Computed values

Task: estimate the r2SCAN meta-GGA result for Mo6Al2C (I4/mmm).
Answer: density of states within about 0.2 eV of the Fermi level 0.760 states/eV per atom

Task: estimate the DFT (PBEsol) result for the lead silicide PbSi₅ (Fmm2, #42) (0.5 GPa).
Answer: volume 24 Å³/atom

Q: What does BLYP give for KCdCl2Br (P4/mmm)?
A: The elastic constant C13 is 14.42 GPa, the elastic constant C33 is 42.86 GPa, the elastic constant C44 is 7.35 GPa, the Poisson's ratio (Hill average) is 0.320, the longitudinal speed of sound in a polycrystal is 3.544 km/s and the transverse speed of sound in a polycrystal is 1.822 km/s.

Q: What does HSE06 hybrid DFT give for the magnesium rhodium cobalt carbide MgRhCo₂C (P4/mmm, #123)?
A: The density of states within about 0.2 eV of the Fermi level is 0.234 states/eV per atom, the spin polarisation near the Fermi level is -7.24 % and the largest spin moment on one atom is 1.663 μB.

Task: estimate the EAM (force field) result for intermetallic TaCoNi₂ (Amm2, #38).
Answer: volume 12 Å³/atom

Task: estimate the DFT (PBEsol) result for intermetallic ZrNi₅ (C2/m, #12).
Answer: formation energy -0.3 eV/atom
Experiment gives ZrNi5 (F-43m) a formation enthalpy of -209.9 kJ/mol (powder, calorimetry).

Q: What does rMS-RPBEl give for Ba2NiCuAs2 (P-6m2) (on the lattice of Sr2NiCuAs2)?
A: The density of states within about 0.2 eV of the Fermi level is 0.569 states/eV per atom.

Task: estimate the r2SCAN+rVV10 result for Pt₄NbS₆Se₄ (P3m1, #156) (+2.4% strain along [112̄0], no Poisson relaxation).
Answer: density of states within about 0.4 eV of the Fermi level 0.208 states/eV per atom, energy relative to the unstrained cell 6.028 meV/atom and uniaxial stress, positive in tension 4.029 GPa

Q: What does PET-OMat-S (machine-learned potential) give for Hg4MnSe4Te (I-4)?
A: The lowest optical phonon at the zone centre (negative if imaginary) is 20.15 cm⁻¹.

Task: estimate the HSE06 hybrid DFT result for the tantalum platinum silicide TaPtSi (F4̄3m, #216).
Answer: calculated band gap 0.0 eV

Task: estimate the SevenNet-0 (machine-learned potential) result for HfZr3SnO10 (R3m).
Answer: elastic constant C44 138.3 GPa, Poisson's ratio (Hill average) 0.323, longitudinal speed of sound in a polycrystal 6.934 km/s, transverse speed of sound in a polycrystal 3.548 km/s and elastic Debye temperature 526.7 K

Task: estimate the MS0 result for the lithium tin lead oxide Li₈SnPbO₈ (Amm2, #38).
Answer: hole mass (harmonic mean over directions) 2.220 m_e

Task: estimate the DFT (PBEsol) result for Ni₂Zr₃HfGe₂Si₂ (Cm, #8) ((010) biaxial strain, ε = -1.5%).
Answer: energy relative to the unstrained cell 5.853 meV/atom and mean in-plane stress, positive in tension -4.061 GPa

Task: estimate the rev-vdW-DF2 result for Ge2Se3 (Pnma).
Answer: volume 23 Å³/atom

Q: What does HSE06 hybrid DFT give for the cadmium zinc hafnium selenide CdZnHfSe₄ (I4̄, #82)?
A: The calculated band gap is 2.7 eV.

Q: What does HSE06 hybrid DFT give for the calcium chromium fluoride CaCrF₆ (R3̄m, #166) (in the SrCrF₆ lattice) (remark: doubtful: the run may have ended in a false, metastable or unconverged electronic or spin state)?
A: The largest spin moment on one atom is 2.108 μB.